Calculated properties

formula & space group & case & theory & remark & conduction band minimum below the vacuum level [eV] & experimental value \\
\hline
(11-20)-oriented In3Al2P2As3 surface & R3m & thickness t = 8.3 Å & PBEsol & - & 4.07 & - \\
CdGeBr6 & R3 & freestanding sheet, N = 3 layers & r2SCAN+D3(BJ) & doubtful & 5.44 & - \\
(100)-oriented monoclinic InGaO3 surface & C2/m & thickness t = 6.4 Å & HSE06@PBE & - & 4.48 & - \\
Y2Te2Se & - & freestanding sheet & HSE03 & - & 4.80 & - \\
(010)-oriented orthorhombic MgSiN2 surface & Pna2_1 & thickness t = 9.7 Å & LDA & - & 2.98 & - \\
(010)-oriented Ge2N2O surface & Cmc2_1 & thickness t = 5.8 Å & PBE & - & 4.91 & - \\
beta-InSe & P6_3/mmc & freestanding sheet, N = 2 layers & r2SCAN+rVV10 & - & 4.46 & InSe (layered, R3m): electron affinity = 4.45 eV (few layers) \\
(11-20)-oriented CuPt-ordered In0.5Al0.5P surface & R3m & thickness t = 4.0 Å & PBE & - & 3.69 & - \\
(001)-oriented diamond cubic Si surface & Fd-3m & 5.4 Å film with H-terminated surfaces & HSE06@PBE & - & 3.06 & - \\
(110)-oriented Li3As surface & Fm-3m & thickness t = 15.2 Å & PBE+D3(BJ) & - & 2.83 & - \\
C & Fd-3m & (111) surface, 10.3 Å film, hydrogen-capped & r2SCAN & - & 0.45 & - \\
Mo2WS3Se3 & - & freestanding sheet & PBEsol & doubtful & 4.34 & - \\